DFT (LDA) predicts that AgBr₄Sb (No. 10) (at 1 GPa) has an atomic volume of 27.7 A^3/atom.
DFT-PBE gives Cr₂MoN₂Nb (No. 99) an atomic volume of 11.0 A^3/atom.
DFT-PBE gives AlGeHSr (No. 156) an atomic volume of 20.0 A^3/atom.
SevenNet-l3i5 (machine-learned potential) predicts that N₂TiW (No. 187) (remark: doubtful: it relaxed to a cell whose proportions differ from the given one's by over 8%) has an atomic volume of 9.9 A^3/atom.
Experiment gives Cl2Cu (C2/m) a volume of 21.92 Å³/atom (diffraction). PBE+D3(BJ) gives Cl₂Cu (No. 225) an atomic volume of 18.9 A^3/atom.
DFT (LDA) predicts that ordered W₀.₅Mo₀.₅O₃ (No. 11) has an atomic volume of 13.5 A^3/atom.
DFT-PBEsol gives La2NiTiO6 (P4/mmm) an atomic volume of 11.5 A^3/atom.
MACE-MPA-0 (machine-learned potential) predicts that NbO₈Ti₂Zr (No. 119) has an atomic volume of 12.3 A^3/atom.
DFT-PBEsol predicts that Mn3SSe2 (C2/m) has an atomic volume of 17.7 A^3/atom.
MEAM (force field) predicts that FeMnNi (No. 107) has an atomic volume of 11.8 A^3/atom.
GFN1-xTB (tight binding) predicts that ordered In₀.₈Al₀.₂P₀.₆As₀.₄ (No. 160) (-0.8% biaxial strain in the (0001) plane) has an atomic volume of 25.3 A^3/atom.
Measurements on unstrained MoN (P63mc) find a volume of 10.01 Å³/atom (diffraction). PET-OMAD-S (machine-learned potential) predicts that NiAs-type MoN (-1% biaxial strain in the (0001) plane) has an atomic volume of 9.6 A^3/atom.
Experimentally, Ga3Ni5 (Cmmm) has a volume of 11.92 Å³/atom (diffraction). TPSS gives δ-Ga₃Ni₅ an atomic volume of 11.5 A^3/atom.
PET-OMAD-S (machine-learned potential) predicts that C₃HfTa₂ (No. 10) has an atomic volume of 11.3 A^3/atom.
DFT-PBEsol gives Co₄NiSi₁₀ (No. 71) (-1.6% biaxial strain in the (001) plane) an atomic volume of 12.4 A^3/atom.
DFT-PBE gives FeMnNi₉Pt (No. 99) (-1% biaxial strain in the (110) plane) an atomic volume of 11.4 A^3/atom.